compound; symmetry; case; theory; remark; result; experiment
SiGeC3; Cm, No. 8; -; HSE12; doubtful: the cell is unstable against strain in DFT; K_0 216 GPa; -
Pt3Rh; Pm-3m, No. 221; under 2 GPa pressure; MS0; -; cell volume per atom 14.3 Å³/atom; -
Cs2Li4BiSb; Pmm2; -; r²SCAN+D4; -; cell volume per atom 32.5 Å³/atom; -
BaPt2Cd; R-3m, No. 166; -; PBEsol; -; "DOS near E_F (about ±0.2 eV) 0.450 states/eV per atom; mean Fermi speed 6.591 10⁵ m/s; G_H 26.98 GPa; modulus of elasticity (Hill average) 70.60 GPa; elastic stiffness constant C11 156.2 GPa; elastic stiffness constant C12 65.27 GPa"; -
Be4S3O; P-43m, No. 215; -; PBEsol; -; static k value 8.5; -
SnGe5C2; R3m; +1.5% biaxial strain in the (0001) plane; GFN1-xTB (tight binding); -; cell volume per atom 19.9 Å³/atom; -
Bi2S2Se; R3m, No. 160; -; PBEsol+D3(BJ); -; calculated band gap 0.19 eV; -
TiCu; Pmma; -; r²SCAN; -; formation energy per atom -0.11 eV/atom; TiCu (P4/nmm): formation enthalpy = -0.0995 eV/atom (powder, high-temperature calorimetry)
BaAg2GeSSe3; P1, No. 1; -2% axial strain in the [100] direction; r²SCAN; without LO-TO splitting; highest optical phonon frequency at Γ 377 cm-1; -
LaAg2GeSi; I4mm, No. 107; -; SevenNet-l3i5 (machine-learned potential); -; K_0 82 GPa; -
Rb2CdF4; I4/mmm, No. 139; -; vdW-DF2; -; m_e* 0.51 m_0; -
K3AuS2; R-3c, No. 167; -; r²SCAN; -; m_e* 0.54 m_0; -
Ti8Zn3Pt; C2/m, No. 12; -; PBEsol; -; K_0 136 GPa; -
Ba2CaSe3; P-3m1; -; PET-OMat-S (machine-learned potential); -; cell volume per atom 33.5 Å³/atom; -
BaRh2Sn; R-3m; -; TM; -; "DOS near E_F (about ±0.2 eV) 0.724 states/eV per atom; mean Fermi speed 4.182 10⁵ m/s"; -
ordered CoSi0.75Ge1.25; P-43m, No. 215; -; r²SCAN; -; formation energy per atom -0.14 eV/atom; -
hexagonal TaSi2; -; under 10 GPa pressure; r²SCAN; -; lowest zone-centre optic mode frequency (negative when imaginary) 114.4 cm-1; -
In4SnGeS2; I-4; -; r²SCAN; -; "ρ_calc 5.042 g/cm^3; mean nearest-neighbour distance 2.648 angstrom; a-axis lattice constant 6.120 angstrom; c 12.57 angstrom; mean interatomic distance between tin and its 4 nearest neighbouring atoms 2.756 angstrom; mean interatomic distance between germanium and its 4 nearest neighbouring atoms 2.620 angstrom"; -
BaNi2Ge2O7; I4/mmm, No. 139; -; r²SCAN; not the ground state; cell volume per atom 10.7 Å³/atom; -
LaY3Te4F4; P2/m, No. 10; -; PET-MAD-S 1.6 (machine-learned potential); -; K_0 62 GPa; -
Sr2AuAs; R3m, No. 160; -; PET-MAD-S 1.6 (machine-learned potential); -; formation energy per atom -1.05 eV/atom; -
ordered CdSe0.25Te0.75; Pm, No. 6; -1% (001) biaxial strain; PET-OMAD-S (machine-learned potential); without LO-TO splitting; highest optical phonon frequency at Γ 178 cm-1; -
La4Pt2Cu3Ag3; Fmm2, No. 42; -; PBEsol; -; "DOS near E_F (about ±0.4 eV) 0.650 states/eV per atom; Γ-point frequency of the computational cell's topmost phonon branch 205.7 cm-1"; -
ordered Ba0.5Ca0.5N2; C2, No. 5; -1% (001) biaxial strain; WC; -; DOS near E_F (about ±0.2 eV) 0.464 states/eV per atom; -
Ca3SeTe2; P-3m1, No. 164; -; LDA; -; harmonic mean of the directional hole effective masses 0.338 m_0; -
SrNiZn2; R3m; -; HSE06; -; lowest zone-centre optic mode frequency (negative when imaginary) 64.41 cm-1; -
RhPd; R-3m; -; PET-OMat-S (machine-learned potential); -; cell volume per atom 14.6 Å³/atom; -
GeSi2; P-3m1, No. 164; -1.5% (0001) biaxial strain; r²SCAN; -; cell volume per atom 20.4 Å³/atom; -
YScInGaN4; Pm, No. 6; -; r²SCAN+D3(BJ); -; cell volume per atom 14.7 Å³/atom; -
Ga3AlP2Bi2; P3m1; -; OFR2; -; formation energy per atom -0.13 eV/atom; -
Zr3STe5; P3m1, No. 156; -; LDA; -; DOS near E_F (about ±0.2 eV) 0.325 states/eV per atom; -
ScPdCuSn; F-43m; -; optB86b-vdW; -; "DOS near E_F (about ±0.2 eV) 0.374 states/eV per atom; mean Fermi speed 5.403 10⁵ m/s"; -